Simulation summary

1. Cd3STe2 (#1): GGA-PBEsol atomic volume 27.2 Å3/atom
2. Sn4SbAs2 (Fmm2): PET-OMat-S (machine-learned potential) atomic volume 31.5 Å3/atom
3. CsInCl3 (R-3): GGA-PBEsol atomic volume 31.9 Å3/atom
4. C6H6In2F2O4 (#2), at 0.5 GPa: r2SCAN+D3(BJ) atomic volume 10.4 Å3/atom
5. HfNAt (#59): HSE06+D3(BJ) atomic volume 23.5 Å3/atom
6. BaMgMnO4 (#107): r²SCAN atomic volume 13.5 Å3/atom
7. Au2CdSiSe4 (#121): optB86b-vdW+U atomic volume 25.6 Å3/atom
8. CrCoPt2 (#123): MACE-MPA-0 (machine-learned potential) atomic volume 14.0 Å3/atom; vs lab value: volume = 13.66 Å³/atom (diffraction)
9. scandium(III) telluride (Sc2Te3) (#70), +0.5% biaxial strain in the (100) plane: MACE-MPA-0 (machine-learned potential) atomic volume 31.0 Å3/atom; vs lab value: unstrained Sc2Te3 (Fddd): volume = 29.41 Å³/atom (298 K, diffraction)
10. TaIr7 (#225): GFN1-xTB (tight binding) atomic volume 14.7 Å3/atom
11. HfNiGe2 (#31), +3% biaxial strain in the (100) plane: r²SCAN atomic volume 16.6 Å3/atom
12. MnWN2 (P63/mmc): r²SCAN (remark: doubtful) atomic volume 10.3 Å3/atom
13. PdCo2Ge2 (P4/mbm): GAM atomic volume 12.7 Å3/atom
14. Sc3YN2 (P63/mmc), +1.2% biaxial strain in the (0001) plane: GGA-PBEsol atomic volume 16.7 Å3/atom
15. C2H6Cd (#14): rVV10 atomic volume 10.5 Å3/atom
16. trigonal potassium hexafluorogermanate, -1.2% biaxial strain in the (0001) plane: GGA-PBEsol atomic volume 13.9 Å3/atom; vs lab value: unstrained K2GeF6 (P-3m1): volume = 14.13 Å³/atom (diffraction)
17. M'-erbium tantalate: GGA-PBEsol atomic volume 12.0 Å3/atom; vs lab value: volume = 12.17 Å³/atom (diffraction)
18. Pb4SSeTe2 (P2/m): GFN1-xTB (tight binding) atomic volume 27.1 Å3/atom
19. In2ZnSiO4 (#12): r²SCAN atomic volume 12.1 Å3/atom
20. Ba4YBiO8 (#65): GGA-PBEsol atomic volume 17.4 Å3/atom
21. Ag5Cu3 (Amm2): PET-OMat-S (machine-learned potential) atomic volume 15.6 Å3/atom
22. WPd3Cu2 (P4/mmm), +2% biaxial strain in the (001) plane: GGA-PBEsol atomic volume 13.7 Å3/atom
23. LaMnSbO6 (#149), -1% biaxial strain in the (0001) plane: PET-OMat-S (machine-learned potential) atomic volume 13.5 Å3/atom
24. Sc4CP2 (I4/mmm): GGA-PBEsol atomic volume 17.3 Å3/atom
25. dihafnium silicide (Hf2Si) (#140): OFR2 atomic volume 18.2 Å3/atom
26. Rh7Al (Fm-3m): GFN1-xTB (tight binding) atomic volume 13.5 Å3/atom
27. C3H6N8 (#2), at 1 GPa: r2SCAN+D3(BJ) atomic volume 8.0 Å3/atom; vs lab value: C3H6N8 (P-1) at ambient pressure: volume = 8.57 Å³/atom (150 K, diffraction)
28. BaAg2SnSe3Te (P1), -3% biaxial strain in the (001) plane: r²SCAN atomic volume 29.0 Å3/atom
29. Fe3N2 (#139): GGA-PBEsol atomic volume 8.8 Å3/atom
30. TiZrPtS6 (#156), at 3 GPa: r2SCAN+D3(BJ) atomic volume 18.9 Å3/atom
31. yttrium phosphide (YP) (#63): DFT-LDA atomic volume 20.6 Å3/atom; vs lab value: YP (Fm-3m): volume = 22.57 Å³/atom (diffraction)
32. Ag3AuO6 (P1): r²SCAN atomic volume 12.7 Å3/atom